Calculated properties

At the GGA-PBEsol level, tetragonal La4PS7 (P-4m2, no. 115) shows a volume of 21.7 Å³/atom.
At the SevenNet-0 (machine-learned potential) level, orthorhombic Sc4C (Cmce, no. 64) shows a volume of 20.6 Å³/atom.
At the MEAM (force field) level, orthorhombic Fe5Co (Amm2, no. 38) (+2.4% uniaxial strain along [100]) shows a volume of 11.8 Å³/atom.
At the rigid-ion Morse (force field) level, tetragonal Zr2SrCaO6 (I-42m, no. 121) (at 4 GPa) shows a volume of 13.4 Å³/atom.
In the lab, Fe3Se4 (C2/m) shows a volume of 17.70 Å³/atom (diffraction). At the GGA-PBEsol level, cubic Fe3Se4 (Fd-3m, no. 227) (remark: not the ground state) shows a volume of 16.8 Å³/atom.
Experiment gives CS14 (R-3m) at ambient pressure a volume of 25.30 Å³/atom (diffraction). According to r2SCAN+D3(BJ)-ATM, rhombohedral CS14 (R-3m, no. 166) (at 3 GPa) has a volume of 21.9 Å³/atom.
At the MACE-MPA-0 (machine-learned potential) level, tetragonal AgRu4MoNb2 (P4/mmm, no. 123) (-1% biaxial strain in the (001) plane) (remark: doubtful: it relaxed to a cell whose proportions differ from the given one's by over 8%) shows a volume of 15.5 Å³/atom.
According to GGA-PBEsol, Cs2Ag2ZrSe4 (C2) has a volume of 30.6 Å³/atom.
According to SevenNet-0 (machine-learned potential), tetragonal AgCoCaSi2 (I-4m2, no. 119) has a volume of 17.4 Å³/atom.
In experiments on C5H3I2N (Fmm2) at ambient pressure, the volume is 16.30 Å³/atom (148 K, diffraction). According to HSE06+D3, C5H3I2N (Fmm2) (at 1 GPa) has a volume of 15.5 Å³/atom.
According to PET-OMAD-S (machine-learned potential), cubic Bi4Cu3La3 (I-43d, no. 220) (-1% uniaxial strain along [110]) has a volume of 24.6 Å³/atom.
Experimentally, Y2SiO5 (C2/c) has a volume of 13.32 Å³/atom (diffraction). According to r²SCAN, orthorhombic Y2SiO5 (Pnma, no. 62) has a volume of 14.9 Å³/atom.
According to HSE, tetragonal PbAl8 (I4/mmm, no. 139) has a volume of 18.3 Å³/atom.
According to SCAN, trigonal HfBaN2O8 (P-3m1, no. 164) has a volume of 13.2 Å³/atom.
According to EAM (force field), Pt5Ni4Au (P4/mmm) has a volume of 13.3 Å³/atom.
Experimentally, Ca2SiO4 (P21/c) at ambient pressure has a volume of 12.37 Å³/atom (diffraction). At the r²SCAN level, tetragonal Ca2SiO4 (I4/mmm, no. 139) (at 16 GPa) shows a volume of 9.8 Å³/atom.